Calculated properties

crystal; symmetry; system; theory; remark; result; lab value
Zr4SiCdC2; P-6m2; -; PET-MAD-S 1.6 (machine-learned potential); -; formation energy -0.76 eV per atom; -
U3O8; P-62m; started as Amm2; r2SCAN; -; volume 15.1 Å³ per atom; U3O8 (C222): volume = 15.08 Å³/atom (diffraction)
ScAgGa; P-6m2, #187; -; PBEsol; -; "lowest optical phonon at the zone centre (negative if imaginary) 94.11 cm⁻¹; reflectance at 589 nm 48.58 %; refractive index at 589 nm 2.123; extinction coefficient at 589 nm 2.600; refractive index at 193 nm 1.133; extinction coefficient at 193 nm 2.181"; -
D024 TiPt3; P63/mmc; +1.5% biaxial strain in the (10-10) plane; r2SCAN; -; volume 15.4 Å³ per atom; unstrained TiPt3 (P-3m1): volume = 14.61 Å³/atom (diffraction)
ZrCd2Sb; I-4m2, #119; lattice parameters set to ZrZn2Sb values; PBEsol; -; "elastic constant C13 118.5 GPa; elastic constant C33 285.9 GPa; elastic constant C44 82.31 GPa; Poisson's ratio (Hill average) 0.314"; -
Na2LiSbS4; I-4; I-4 order with 33% unlike pairs; PBEsol; -; volume 22.4 Å³ per atom; -
IrSnS4; P2/m, #10; -; r2SCAN+D3(BJ); -; "lattice constant a 5.033 Å; lattice constant b 3.619 Å; lattice constant c 6.332 Å; density 6.322 g/cm³; mean distance to the nearest neighbour 2.398 Å; β of the conventional cell 90.38 °"; -
Cd6S2SeTe3; P3m1, #156; +2% uniaxial deformation along [0001], cell otherwise fixed; SevenNet-l3i5 (machine-learned potential); -; "energy relative to the unstrained cell 2.662 meV/atom; uniaxial stress, positive in tension 1.336 GPa"; -
GdSn3; P4/mmm, #123; ε_[110] = -1%, uniaxial; PBEsol; -; "density of states within about 0.4 eV of the Fermi level 0.858 states/eV per atom; largest spin moment on one atom 6.952 μB; energy relative to the unstrained cell 0.476 meV/atom; uniaxial stress, positive in tension -0.683 GPa"; -
Mg2Pt4B; Cmmm; at 6 GPa; SCAN; -; density of states within about 0.2 eV of the Fermi level 0.289 states/eV per atom; -
MgPd4Zn2Ga; Amm2, #38; -; PBEsol; doubtful: it relaxed to a cell whose proportions differ from the given one's by over 8%; formation energy -0.64 eV per atom; -
CrRuP; Pnma, #62; +2.4% equibiaxial strain in (001); HSE06; -; magnetic moment 0.00 μB per atom; -
PtO2; -; sheet; optB88-vdW; -; electron effective mass 1.45 electron masses; -
Hg5ZnS4TeSe; Pm, #6; at 0.5 gigapascals; r2SCAN; -; volume 26.7 Å³ per atom; -
Mg2HgCdSe4; P3m1, #156; -; HSE06; -; bulk modulus 50 GPa; -
NiCo5Ge3; P63/mcm, #193; -; LDA (VWN); -; density of states within about 0.4 eV of the Fermi level 1.078 states/eV per atom; -
C4Cl2F6Te; C2/c, #15; -; r2SCAN+D4; doubtful; hole mass (harmonic mean over directions) 3.324 m_e; -
ZrSn3SSe7; P3m1, #156; -; r2SCAN+D3(BJ); -; "density 5.567 g/cm³; mean distance to the nearest neighbour 2.685 Å; lattice constant a 3.795 Å; mean distance from the Zr site to its 6 nearest neighbours 2.691 Å"; -
RuO4; I-42m, #121; -; LDA+U; -; "shear modulus (Hill average) 14.71 GPa; Young's modulus (Hill average) 36.87 GPa; elastic constant C11 45.30 GPa; elastic constant C12 6.21 GPa; elastic constant C13 18.70 GPa"; -
cubic TaC; -; -1.2% equibiaxial strain in (111); HSE12; -; computed band gap 0.00 eV; -
ordered Sn0.5Ge0.125Si0.375; Cm, #8; +0.8% equibiaxial strain in (001); r2SCAN; -; "density of states within about 0.2 eV of the Fermi level 0.035 states/eV per atom; energy relative to the unstrained cell 1.174 meV/atom; mean in-plane stress, positive in tension 0.904 GPa"; -
Mg4Sb2N; I4/mmm, #139; lattice parameters set to Mg4Bi2N values; r2SCAN; -; "density of states within about 0.2 eV of the Fermi level 0.412 states/eV per atom; shear modulus (Hill average) 23.08 GPa; Young's modulus (Hill average) 60.60 GPa; elastic constant C11 80.89 GPa; elastic constant C12 50.53 GPa; elastic constant C13 33.90 GPa"; -
Zn2SbMn3O8; R-3m, #166; -; PBEsol; not the ground state; volume 11.5 Å³ per atom; -
Cr2TaMoC4; Pmm2; +1.5% uniaxial strain along [010]; MACE-MPA-0 (machine-learned potential); -; "energy relative to the unstrained cell 3.329 meV/atom; uniaxial stress, positive in tension 7.351 GPa"; -
Y2C3N6; C2/m, #12; -; AM05; -; computed smallest direct gap 2.571 eV; -
GaAs3Sb4Se4Te8; Pm, #6; -; PET-OMAD-S+D3(BJ) (machine-learned potential); -; formation energy -0.14 eV per atom; -
Pt2PdSe6; P-31m, #162; under +0.75% shear between [11-20] and [1-100]; rVV10; -; "density of states within about 0.2 eV of the Fermi level 0.283 states/eV per atom; energy relative to the unstrained cell 0.179 meV/atom; shear stress 0.354 GPa"; -
PdTeSe; P-3m1, #164; -; HSE06+D3(BJ); -; density of states within about 0.4 eV of the Fermi level 0.344 states/eV per atom; -
Zr4RhCo3; P4/mmm, #123; -; r2SCAN; -; density of states within about 0.2 eV of the Fermi level 1.053 states/eV per atom; -
C13H6F3I2N; P212121, #19; at 4 gigapascals; B1WC; -; computed smallest direct gap 2.789 eV; -
Ti4N3SO; Cm; -; r2SCAN; -; computed band gap 0.00 eV; -
Mo2FePt9; P4/mmm, #123; -; PBEsol; "doubtful; without LO-TO splitting"; highest zone-center phonon 206 cm⁻¹; -